compound	symmetry	case	functional	remark	result	expt.
ordered Ta0.5Nb0.5P	Pc	-	DFT (r2SCAN)	-	unit-cell edge length a 4.712 angstrom; b 4.713 angstrom; unit-cell parameter c 6.174 angstrom; ρ_calc 8.800 g cm⁻³; mean nearest-neighbour distance 2.530 angstrom; conventional unit-cell parameter β 112.4 °	-
InGa2P2Sb	Imm2	+1% biaxial strain in the (010) plane	DFT (r2SCAN)	-	unit-cell edge length a 4.120 angstrom; b 12.34 angstrom; unit-cell parameter c 5.876 angstrom; ρ_calc 4.869 g cm⁻³; mean nearest-neighbour distance 2.451 angstrom; shortest Sb nearest-neighbour distance 2.643 angstrom	-
CH7P7O4	Pc	biaxial ε_∥ = +1%, (100) plane	HSE06+D3	-	unit-cell edge length a 3.751 angstrom; b 8.823 angstrom; unit-cell parameter c 17.44 angstrom; ρ_calc 1.744 g cm⁻³; mean nearest-neighbour distance 1.481 angstrom; shortest P nearest-neighbour distance 1.406 angstrom	-
27H-SiC	P3m1	under uniaxial strain of +1% in the [11-20] direction	hybrid DFT (HSE06)	-	unit-cell edge length a 3.076 angstrom; unit-cell parameter c 67.80 angstrom; ρ_calc 3.216 g cm⁻³; mean nearest-neighbour distance 1.882 angstrom; shortest Si nearest-neighbour distance 1.881 angstrom; longest center-to-vertex distance in the Si coordination polyhedron 1.891 angstrom	unstrained SiC (27H, P3m1): a = 3.079, c = 67.996 Å; unstrained SiC (phase not stated): density = 3.16 g/cm³ (ceramic, 293 K, sintered)
RuRh4Ni5	P3m1	biaxial ε_∥ = +0.75%, (0001) plane	DFT (r2SCAN)	-	unit-cell edge length a 2.654 angstrom; unit-cell parameter c 20.51 angstrom; ρ_calc 10.70 g cm⁻³; mean nearest-neighbour distance 2.528 angstrom; shortest Ru nearest-neighbour distance 2.516 angstrom; longest center-to-vertex distance in the Ru coordination polyhedron 2.654 angstrom	-
Ca2MnI6	P-31m	at 2 GPa	rev-vdW-DF2	-	unit-cell edge length a 7.322 angstrom; unit-cell parameter c 6.638 angstrom; ρ_calc 4.831 g cm⁻³; mean nearest-neighbour distance 2.933 angstrom; shortest I nearest-neighbour distance 2.898 angstrom; longest center-to-vertex distance in the I coordination polyhedron 3.056 angstrom	-
1T-NbS2	-	under uniaxial strain of -1.2% in the [1-100] direction	r²SCAN+D3(BJ)	-	unit-cell edge length a 3.338 angstrom; unit-cell parameter c 5.876 angstrom; ρ_calc 4.566 g cm⁻³; mean nearest-neighbour distance 2.465 angstrom; shortest S nearest-neighbour distance 2.465 angstrom; longest center-to-vertex distance in the S coordination polyhedron 2.470 angstrom	NbS2 (P-3m1): a = 3.42, c = 5.938 Å (film, 293 K, synchrotron powder XRD); unstrained NbS2 (phase not stated): density = 4.4 g/cm³
Ti3V2Mn3	Immm	-	DFT (r2SCAN)	-	unit-cell edge length a 2.959 angstrom; b 4.282 angstrom; unit-cell parameter c 16.71 angstrom; ρ_calc 6.433 g cm⁻³; mean nearest-neighbour distance 2.431 angstrom	-
Cl	I-43m	-	HSE06+D3	doubtful: two programs disagree under rev-vdW-DF2	unit-cell edge length a 9.558 angstrom	-
PtPd3Ni4	I4/mmm	-	DFT (PBEsol)	-	unit-cell edge length a 3.771 angstrom; unit-cell parameter c 14.24 angstrom; ρ_calc 12.29 g cm⁻³; mean nearest-neighbour distance 2.591 angstrom	-
Mo2ReSSe5	Cm	-	r²SCAN+D3(BJ)	-	unit-cell edge length a 5.676 angstrom; b 9.798 angstrom; unit-cell parameter c 6.679 angstrom; ρ_calc 7.489 g cm⁻³; mean nearest-neighbour distance 2.456 angstrom; conventional unit-cell parameter β 106.0 °	-
Ni5MgAs	P4/mmm	-	DFT (r2SCAN)	-	unit-cell edge length a 3.634 angstrom; unit-cell parameter c 6.520 angstrom; ρ_calc 7.573 g cm⁻³; mean nearest-neighbour distance 2.387 angstrom	-